[PET-OMat-S (machine-learned potential)] hexagonal lanthanum cobalt antimonide (La3Co3Sb) (space group P63/m), Sb-site Ge (GeSb), 1-in-4 replacement: energy of substitution = 1.0 eV
[WC] monoclinic strontium manganese fluoride (SrMnF5) (space group C2/c), F-site O (OF) (site 1 of 3), 1-in-20 replacement (remark: not the ground state): computed HOMO-LUMO energy gap ΔE_HL = 0.208 eV
[r2SCAN+SOC] tetragonal copper aluminum telluride (Cu3AlTe4) (space group I-42m), neutral missing Cu atom (VCu) (site 1 of 2), 32-atom host supercell: density of states within about 0.4 eV of the Fermi energy = 0.582 states/eV per atom
[HISS] SrSn2Te3 (space group C2/m), (010) surface, 20.5 Å film: computed VBM–CBM gap = 0.4 eV
[PET-OMat-S (machine-learned potential)] CaAu4Ag2 (space group I4/mmm), (101) surface, 4.3 Å film: γ_surf = 0.8 J m⁻²
[HSE06] Ge2AlTaO6, Ge-site Bi (BiGe) in a sheet, 1-in-6 replacement (remark: doubtful: it includes the strain energy of another functional's geometry): energy of substitution = 2.2 eV
[HSE12s+SOC] LuCuO3 (space group Pnma), (100) surface, 12.2 Å film: E_vac − E_CBM = 5.1 eV
[r²SCAN] Ta2Fe3Co (space group P63/mmc), (10-10) surface, 12.2 Å film: γ_surf = 2.8 J m⁻²
[HSEsol] orthorhombic barium copper telluride (BaCu2Te2) (space group Pnma), (010)-oriented surface, 4.4 Å thin film: ionization energy = 4.4 eV
[PET-OMat-S (machine-learned potential)] tetragonal YScCu2O2Se2 (space group P4mm), Y-site Ca (CaY), 1-in-4 replacement: energy of substitution = 1.3 eV
[r²SCAN] magnesium lead sulfide (Mg2PbS3), (11-20)-oriented slab, roughly 8 angstroms thick, using the ordered phase's crystallographic axes, outermost lead atoms replaced by tin: ionization energy = 5.4 eV
[PBEsol] cubic chromium manganese iridium silicide (CrMnIrSi) (space group F-43m), (110)-oriented surface, 6.2 Å thin film (remark: doubtful): net spin moment = 1.1 Bohr magnetons per atom
[LDA] cubic dimanganese arsenide(110) surface (space group F-43m), 7.7 Å thin film (remark: doubtful: it includes the strain energy of another functional's geometry): γ_surf = 2.2 J m⁻²
[HSE06] ScRuIn, (10-10) film, about 11 Å thick (on the ordered crystal's own axes), with Cd for the outermost In: density of states within about 0.2 eV of the Fermi energy = 0.516 states/eV per atom
[HSE06] M'-YTaO4 (space group P2/c): lattice parameter a = 5.111 angstrom, length of lattice vector b = 5.475 angstrom, c = 5.292 angstrom [measured: a = 5.108 Å (powder XRD, on the paper's own axes)]
[r²SCAN] orthorhombic tungsten nickel boride (W2NiB2) (space group Immm): formation energy = -0.5 eV per atom
[PET-OMAD-S (machine-learned potential)] CaNiO3 (space group R-3c), Y substituting for Ca, 1 in 8: energy of substitution = -3.6 eV
[PBEsol] BaAg5Zn2 (space group Immm), (100) surface, 10.4 Å film: γ_surf = 0.7 J m⁻²
[PBEsol] orthorhombic Yb-Pd-Pt compound YbPd3Pt2 (space group Cmmm) (remark: 4f levels left out): computed VBM–CBM gap = 0.0 eV
[PET-MAD-S 1.6 (machine-learned potential)] orthorhombic Ba3Rh3CuIr2Sn6 (space group F222): incompressibility = 62 GPa
[OFR2] La2YLuO6 (space group R3): average electron effective mass = 0.59 m_0
[PET-OMat-S+D3(BJ) (machine-learned potential)] trigonal hafnium zirconium tin selenide (HfZr2SnSe8) (space group P-3m1), Hf-site In (InHf), 1-in-4 replacement: energy of substitution = 3.5 eV
[MEAM (force field)] orthorhombic Mn-Cr-Co compound Mn2Cr6Co (space group Immm) (remark: doubtful: it relaxed to a cell whose proportions differ from the given one's by over 8%): incompressibility = 170 GPa
[LDA] Zr3Rh2NiGa3 (space group P-62m), (10-10) surface, 18.5 Å film: computed VBM–CBM gap = 0.0 eV
[r²SCAN] tetragonal ordered Al0.75Ga0.25N (space group I-42m): C44 = 186.5 GPa, Voigt-Reuss-Hill Poisson ratio ν_VRH = 0.247, estimated Vickers hardness (empirical correlation) = 19.11 GPa, aggregate compressional wave velocity V_P = 9.669 km/s, transverse elastic wave velocity in the polycrystal = 5.606 km/s, Θ_D (elastic) = 841.8 K
[r²SCAN] tetragonal strontium iron cobalt silicide (SrFeCoSi2) (space group I-4m2): density of states within about 0.2 eV of the Fermi energy = 0.572 states/eV per atom, shear modulus (VRH average) = 68.64 GPa, Young's modulus (Voigt–Reuss–Hill average) = 159.6 GPa, C11 = 222.8 GPa, C12 = 52.62 GPa, C13 = 40.38 GPa
[HSE06] LaNi4Si (space group Cmmm), Hf substituting for La, 1 in 6: energy of substitution = 0.2 eV
[HSE06] orthorhombic InGaB2P4 (space group Amm2), In-site Hf (HfIn), 1-in-4 replacement: computed widest band gap in the vicinity of the Fermi level = 0.710 eV, computed HOMO-LUMO energy gap ΔE_HL = 0.000 eV
[r²SCAN] hexagonal lanthanum carbide (LaC8) (space group P6/mmm), (10-11)-oriented surface, 9.5 Å thin film: workfunction = 1.8 eV
[HSE06] hexagonal titanium palladium germanide (TiPdGe) (space group P-62m) (remark: doubtful: the average over energy may be far from the value at the Fermi level itself, and can even change the other way): density of states within about 0.4 eV of the Fermi energy = 0.346 states/eV per atom
[MS0] HfNb2Si2 (space group P4/mbm), (100) surface, 3.4 Å film: workfunction = 4.0 eV
[RS-DDH] trigonal zinc monosulfide (space group P3m1), S-site C (CS) (site 8 of 8), 1-in-24 replacement (remark: doubtful: the moment doesn't fit the electron count, so bands are partly filled on this k-mesh): computed widest band gap in the vicinity of the Fermi level = 2.018 eV, computed HOMO-LUMO energy gap ΔE_HL = 0.000 eV, net magnetic moment of the simulation cell (spin only) = 1 μB, maximum site-projected spin moment = 0.467 μB [measured: undoped ZnS (phase not stated): band gap = 3.8 eV (298 K)]